Crystal  Space group  Case  Method  Atomic volume [Å^3/atom]  experiment
Y6InBiO2  Fm-3m  +1% uniaxial strain along [110]  PBEsol  21.3  -
cubic Li-Ta-Ir-In compound LiTaIrIn  F-43m  -  LDA  15.1  -
BaPdZnIn  R3m  -  PET-OMAD-S (machine-learned potential)  25.9  -
hexagonal Ta2TiN3 (tantalum titanium nitride)  P6_3/mmc  -  r2SCAN+SOC  10.4  -
trigonal Hg2Zn4Se3Te3  P3m1  -  r2SCAN+rVV10  27.3  -
W2Ta3  C2/m  -  SevenNet-0 (machine-learned potential)  17.4  -
4H-SnS2  P63mc  -1% biaxial strain in the (0001) plane  rev-vdW-DF2  22.8  -
orthorhombic ordered Sn0.5Ge0.5  Pmma  pressurized to 6 GPa  PET-OMat-S (machine-learned potential)  27.1  -
hexagonal W-V-Rh compound WVRh6  P-6m2  -  PBEsol  13.6  -
rhombohedral graphite (C)  R-3m  at 4.5 GPa  optB88-vdW  8.1  C (R-3m) at ambient pressure: volume 8.74 Å³/atom (diffraction)
tetragonal Ta-V-Ga compound TaV2Ga  P4/mmm  -  PET-OMAD-S (machine-learned potential)  14.5  -
cubic Zn2CuAs (zinc copper arsenide)  Fm-3m  -  r2SCAN-L  15.6  -